As measured, CdTe (P63mc) has a band gap of 1.47 eV (film, UV-Vis absorption). We ran HSE06 on hexagonal cadmium telluride and found that its theoretical minimum direct energy gap is 1.582 eV.
We ran PET-OMat-S+D3(BJ) (machine-learned potential) on In3GaTeSe3 [P3m1] (at 0.5 GPa) and found that its volume is 29.1 Å3/atom.
When AlIn₃O₆ [R-3] (R3 order with 12% unlike pairs) is calculated with PBE, the energy relative to the R3 ordering with 50% unlike pairs is 21.38 meV per atom.
When Ni₂Co₅Fe₇ [P2/m] is calculated with WC, the theoretical VBM–CBM gap is 0.00 eV.
When rhombohedral iron(III) fluoride [R-3c] is calculated with RPBE (remark: not the ground state), the magnetic moment per atom is 1.25 μB per atom.
We ran MACE-MPA-0 (machine-learned potential) on Hf3Ru3BiAs2 [P3] and found that its bulk modulus B_0 is 173 GPa.
When LuYO₃ [P3m1] (+3% biaxial strain in the (0001) plane, other dimensions held) is calculated with PBE, the average nearest-neighbor distance is 2.311 Å, the minimum first-shell distance around Lu is 2.225 Å and the d_max from Lu to its first coordination shell is 2.254 Å.
We ran RPBE on Ru4GeSi3 [Pm] and found that its volume is 14.3 Å3/atom.
We ran PBEsol on BePr3PSe4 [P-43m] and found that its density of states at the Fermi energy is 3.028 states/eV per atom, its electron spin polarization in an energy window around E_F is 100 % and its highest spin magnetic moment among all atomic sites is 1.945 Bohr magnetons.
When PTO (PbTiO₃) [Amm2] is calculated with HSEsol, the theoretical VBM–CBM gap is 2.99 eV.
When NbVAs₂Cl₂ [P2/m] (+3% biaxial strain in the (010) plane) is calculated with HSEsol, the magnetic moment per atom is 0.00 μB per atom.
We ran EAM (force field) on Al₂CuTi [R3m] and found that its bulk modulus B_0 is 83 GPa.